First-principles data

Calculations on VSn$_{2}$PtSe$_{8}$ (P3m1) (under uniaxial strain of +0.8% in the [0001] direction) with MS-PBEl yield a calculated energy gap of 0.0 eV.

Calculations on Ba$_{2}$Sr$_{2}$SnS$_{5}$ (P1) (P1 ordering, 44% unlike pairs) with ωB97X yield a calculated energy gap of 6.7 eV.

Calculations on TaNb$_{2}$MoS$_{8}$ (Pmm2) (external pressure of 0.5 GPa) with r2SCAN+D3(BJ) yield a calculated energy gap of 0.0 eV.

With HSE06, we obtain for yttrium dialuminide (Fd-3m) a calculated energy gap of 0.0 eV. Measurements on it find a band gap of 0 eV (a metal, no gap).

Calculations on Al$_{2}$NAs (Pmma) with rev-vdW-DF2 yield a calculated energy gap of 0.0 eV.

Calculations on AgSnGaF$_{6}$ (P3) with rev-vdW-DF2 yield a calculated energy gap of 3.5 eV.

Calculations on barium titanium selenide (P3m1) with PBE0 yield a calculated energy gap of 1.9 eV. When BaTiSe3 (P31c) is measured, the band gap is 0.2 eV (lowest absorption edge in polarised infrared transmission).

Calculations on NbNi (P4/mmm) (in the NbPd lattice) with LAK yield a calculated energy gap of 0.0 eV.

Calculations on Ni$_{5}$AuIn$_{2}$ (I4/mmm) with PBEsol yield a calculated energy gap of 0.0 eV.

Calculations on Bi$_{2}$ScS$_{4}$Cl (C2/m) (external pressure of 1.5 GPa) with HSE06 yield a calculated energy gap of 2.6 eV.

Calculations on Mg$_{2}$GdCu (I4/mmm) (in the Mg$_{2}$GdAg lattice) with HSE12s yield a calculated energy gap of 0.0 eV.

With TM, we obtain for Si$_{2}$S$_{3}$ (P-31m) a calculated energy gap of 0.0 eV.